Calculated properties

Formula, Symmetry, System, expt., Theory, Calculated band gap [eV]
WMo3S8, Cm, "sheet, 1 layer", -, DFT-HSE06, 2.40
HgCdTe2(11-20) surface, P3m1, 9.2 Å thick, -, DFT-HSE06, 1.82
In2GaAs2Sb, Imm2, "(010) surface, 12.9 Å film", -, r2SCAN+D3(BJ), 0.83
ellisite (Tl3AsS3), R3m, -, -, GW (G0W0@PBE), 1.79
LiGaS2 (lithium thiogallate), P-3m1, "(10-10) surface, 15.3 Å thick", "bulk LiGaS2 (Pna21): band gap = 3.93 eV (300 K, optical absorption)", PBE+D3(BJ), 1.46
Zn5S3SeTe(100) surface, Imm2, 7.9 Å thick, -, DFT-HSE06, 2.51
RhGe, Pnma, -, "band gap = 0 eV (B31 (MnP type), a metal, no gap)", DFT-PBEsol, 0.00
InAl3As4, Cm, "(010) surface, 6.1 Å film", -, DFT-r2SCAN, 1.22
NiTiSi(001) surface, P4/nmm, 12.4 Å thick, -, DFT-PBEsol, 0.00
Sn2Pb2RbCsO7, P3, -, -, PBE0@PBE, 4.67
Al6As2PSb3, Cm, -, -, PW91, 0.46
NaO3Cl(001) surface, P21/m, 18.7 Å thick, -, vdW-DF-C09, 4.58
monoclinic HfO2, P21/c, "(010) surface, 7.7 Å film", "bulk HfO2 (monoclinic, P21/c): band gap = 6.0 eV (approximate)", DFT (LDA), 2.25
Al2Ba3Si2, -, "(010) surface slab, ca. 10 Å thick, outermost barium exchanged for calcium", -, DFT-r2SCAN, 0.00
SrBaO2, -, "(11-20) surface slab, approximately 8 Å thick, {110} in cubic notation, with lead replacing the outermost barium", -, DFT-PBEsol, 2.62
CuBa2O3(001) surface, Immm, 19.4 Å thick, -, DFT-r2SCAN, 0.00